Y3GaTe2 (I4/mmm) | r2SCAN | ΔH_f -1.28 eV atom⁻¹
TiIrSi (Pnma) | r2SCAN, at 300 K with vibrations | equilibrium volume at 300 K (r2SCAN + phonons) 14.58 A^3/atom
BiZnVO5 (P2_1/c), element: O, face: (1 0 -1) | r2SCAN+U | O vacancy formation energy E_vac at the surface 3.58 eV
Sn3WO6 (C2/c) | r2SCAN+U | mass per unit volume 6.24 g/cm^3 | energy relative to competing phases 26 meV atom⁻¹
aluminate sodalite Cd4Al6O12Te | HSE06 | computed direct band gap 3.89 eV | computed band gap in the presence of spin-orbit coupling 3.72 eV
Ti2CuSb3 (P-4m2), face: (1 1 0) | PBEsol | (110) surface energy (lowest-energy termination) 0.92 J/m2 | work function Φ of the (110) surface (lowest-energy termination) 4.58 eV
Na3GdI6 (C2) | r2SCAN+rVV10 (remark: the magnetic order is undecided) | magnetic moment per atom 0.70 μ_B/atom
CeMo2Si2C (P4/mmm) | PBEsol | computed band gap 0.00 eV; vs expt.: band gap = 0 eV (a metal, no gap)
LiPrTiO4 (P4/nmm) | r2SCAN (remark: 4f levels left out) | computed band gap 2.84 eV
Al4Sb3As (P-43m), Co on Al's site | the study of a defect (r2SCAN+rVV10, against HSE06's band edges) | formation energy of the defect with the Fermi level at mid-gap, under growth conditions that favour it 1.84 eV
MgCrTi(PO4)3 (10-10) (R3c) | r2SCAN+U+rVV10 | χ (semilocal DFT) 6.12 eV | semilocal ionisation potential IP = E_vac − E_V 8.60 eV
In3GaO6 (Ia-3), interstitial Li | a hydrogen-like model (on r2SCAN's band mass) (remark: a hydrogen-like estimate) | defect donor level below the conduction band edge 0.02 eV | trap depth of the deepest defect level, relative to the nearest band edge 0.02 eV
Li3Ga(BO3)2 (P-1) | r2SCAN | volume per atom 9.7 A^3/atom; vs expt.: volume = 9.46 Å³/atom (diffraction)
Pb15Zr16RuO48 (P1) | r2SCAN | ΔH_f -2.68 eV atom⁻¹
Hf5ZrN6 (P-3m1) | r2SCAN | B_0 270 GPa
Ca3PtBi2 (Pnma) | r2SCAN | modulus of elasticity in shear 24 GPa | E 61 GPa
Cu16Al32F (Fmmm), spin polarisation off | r2SCAN | ΔH_f -0.22 eV atom⁻¹
ZrTaN3 (Pnma), Al_Zr defect | the study of a defect (r2SCAN, against HSE06's band edges) | formation energy of the defect with the Fermi level at mid-gap, under growth conditions that favour it 2.92 eV | formation energy of the defect on its preferred site (Fermi level at midgap, most favourable chemical potentials) 2.92 eV
Zr2TiN (103) (Immm) | r2SCAN | workfunction 3.61 eV
SrZr2O5 (Pnma) | HSE06 | volume per atom 14.9 A^3/atom
TlLa7Nb24O72 (Cm) | r2SCAN | volume per atom 14.0 A^3/atom
ZnScGaO4 (C2/m) | r2SCAN+rVV10 | modulus of elasticity in shear 67 GPa | E 178 GPa
CuHg2Te3 (Imm2) | r2SCAN+rVV10 | B_0 50 GPa
ordered MgSn0.5Ge0.5P2 (I-4), Bi_Ge defect | r2SCAN, against HSE06's band edges | defect donor level below the conduction band edge 1.24 eV | acceptor level position above E_v 1.60 eV | trap depth of the deepest defect level, relative to the nearest band edge 1.03 eV
2H-SiC (P6_3mc) | HSE06 (remark: or more) | minimum same-k energy spacing from the lowest conduction band to the next near the conduction band minimum in HSE06 3 eV | minimum vertical separation between the two lowest conduction bands near the CBM (HSE06, up to 5 eV) 5.00 eV
PbMg40Zn7N32 (Imm2) | r2SCANh | ΔH_f -0.65 eV atom⁻¹
alpha-Ga4GeO8 | r2SCAN | hole polaron level above the VBM 1.83 eV | E_ST(h⁺) 0.68 eV
CaPdAl (Pbcm) | r2SCAN | B_0 68 GPa
SrBiSbO6 (P312) | an optimally tuned hybrid (PBE-based, with a spin-orbit correction) | computed energy difference ΔE_g between the smallest direct and fundamental band gaps using the optimally tuned (OT) hybrid 0.14 eV
LaV3O9 (111) (P2_1/m) | r2SCAN | E_ad (intact H2, r2SCAN) -0.13 eV
BaPb3O4 (P-62c) | r2SCAN+rVV10 | ΔH_f -1.71 eV atom⁻¹
Ba3Mo2O7 (I4/mmm) | HSE06 | computed direct band gap 1.44 eV